First-principles data

GaHg2NaSe4 in I-4, No. 82 by HSE06 → cell volume per atom 28.3 Å^3/atom
CsHf2N5Zr2 in R-3m, No. 166, ISPIN = 1 by r²SCAN+rVV10 → cell volume per atom 13.8 Å^3/atom
MgN2W in P6_3mc, No. 186 by r2SCAN → cell volume per atom 10.7 Å^3/atom
O4ScV in P2/c, No. 13 by r²SCAN+U → cell volume per atom 10.2 Å^3/atom [measured: O4ScV (I41/amd): volume 11.79 Å³/atom (296 K, diffraction)]
CSi3 in I-42d, No. 122 by HSE06+D3 → cell volume per atom 14.1 Å^3/atom
Mg5Ga6SnSe9S6 in P31m by HSE06+D3 → cell volume per atom 21.7 Å^3/atom
B2BaNi2 in Cmcm, No. 63 by r2SCAN → cell volume per atom 16.1 Å^3/atom
ZnBe2Se3 in Cc by r2SCAN → cell volume per atom 18.9 Å^3/atom